Calculated properties

When ordered AlP0.5As0.5 (space group #115) is calculated with PBEsol on HSE06 bands+SOC (remark: doubtful), the hole mobility at 300 K (in the basal plane) is 156.4 cm²/(V s), the hole mobility at 300 K (along c) is 136.1 cm²/(V s), the hole mobility at 300 K (in the strained plane, on average) is 156.4 cm²/(V s) and the hole mobility at 300 K (normal to the strained plane) is 136.1 cm²/(V s).
When ScInN2 (space group P-4m2) is calculated with PBEsol on HSE06 bands+SOC, the hole mobility at 300 K (in the basal plane) is 40.63 cm²/(V s), the hole mobility at 300 K (along c) is 50.05 cm²/(V s), the hole mobility at 300 K (in the strained plane, on average) is 40.63 cm²/(V s) and the hole mobility at 300 K (normal to the strained plane) is 50.05 cm²/(V s).
We ran PBEsol on HSE06 bands+SOC on SrGaSiH (space group #156) and found that its hole mobility at 300 K (in the basal plane) is 274.8 cm²/(V s), its hole mobility at 300 K (along c) is 205.0 cm²/(V s), its hole mobility at 300 K (in the strained plane, on average) is 274.8 cm²/(V s) and its hole mobility at 300 K (normal to the strained plane) is 205.0 cm²/(V s).
We ran PBEsol on HSE06 bands+SOC on wurtzite silicon carbide and found that its hole mobility at 300 K (in the basal plane) is 140.0 cm²/(V s), its hole mobility at 300 K (along c) is 120.0 cm²/(V s), its hole mobility at 300 K (in the strained plane, on average) is 130.0 cm²/(V s) and its hole mobility at 300 K (normal to the strained plane) is 140.0 cm²/(V s). Experimentally, SiC (4-layer polytype, P63mc) has a hole mobility of 120 cm²/(V s) (300 K, handbook's upper value for pure samples). Experimentally, SiC (4H, P63mc) has a hole mobility of 120 cm²/(V s) (in the basal plane, 298 K) and a hole mobility of 120 cm²/(V s) (along c, 298 K).